Calculated properties

Compound  Space group  experiment  Functional  Remark  Formation energy per atom [eV per atom]
ordered Ba0.75Sr0.25  Fm-3m, #225  -  rSCAN  doubtful: it includes the strain energy of another functional's geometry  0.03
LaYO3 (lanthanum yttrium oxide)  P3m1, #156  -  DFT-PBE  -  -3.47
ZrSi3O8  P2/m  -  DFT (LDA)  doubtful: it includes the strain energy of another functional's geometry  -3.11
Al3CuLa  I4mm, #107  -  DFT (r2SCAN)  doubtful: it includes the strain energy of another functional's geometry  -0.52
ZnPdTi2  P4mm, #99  -  PET-OMat-S (machine-learned potential)  -  -0.42
Al2RhRu  P4/mmm, #123  -  DFT (LDA)  doubtful: it includes the strain energy of another functional's geometry  -0.91
InSc2N3  C2/m, #12  -  MACE-MPA-0 (machine-learned potential)  -  -1.20
cubic sodium bismuthide  -  Na3Bi (P63/mmc): formation enthalpy = -180 kJ/mol (powder, experimental enthalpy quoted from thermochemical tables)  DFT-PBE  doubtful: it includes the strain energy of another functional's geometry  -0.37
Ag2Mg4Ga2Se3S5  P1  -  DFT (r2SCAN)  -  -1.09
InHfC2  P2/m, #10  -  PET-OMAD-S (machine-learned potential)  -  0.36
SnTiCa2O6  P4/mmm, #123  -  DFT (r2SCAN)  doubtful: it includes the strain energy of another functional's geometry  -2.89
Ga5NP3As  Imm2  -  DFT-PBEsol  -  -0.29
Ti2VFe3  P-3m1  -  PET-OMat-S (machine-learned potential)  -  -0.32
InAg2N2I  I-4m2, #119  -  PET-OMAD-S (machine-learned potential)  -  0.52
Si7C  R3, #146  -  DFT (LDA)  -  0.26
LiBC  P63/mmc  -  DFT (r2SCAN)  doubtful: it includes the strain energy of another functional's geometry  -0.47
CsMgBr3 (cesium magnesium tribromide)  P6_3/mmc, #194  -  PET-MAD-S 1.6+D3(BJ) (machine-learned potential)  -  -2.10
Mg3Au2AgY3  Amm2, #38  -  r2SCAN+rVV10  doubtful: it includes the strain energy of another functional's geometry  -0.35
GaAl2Tl3Se5Te  Cm, #8  -  r2SCAN+D3(BJ)  -  -0.52
Bi2Sb2STe5  Pm, #6  -  PBE+D3(BJ)  -  -0.20
Mg3Al3In2ScO12  Cm, #8  -  DFT (r2SCAN)  -  -2.94
SnGe4STe4  R3m, #160  -  r2SCAN+rVV10  -  -0.13
rock-salt zirconium mononitride  -  formation enthalpy = -87 kcal/mol (298 K)  r2SCAN+SOC  -  -1.94
Cs4HFI2  Cmmm, #65  -  DFT-PBE  -  -1.47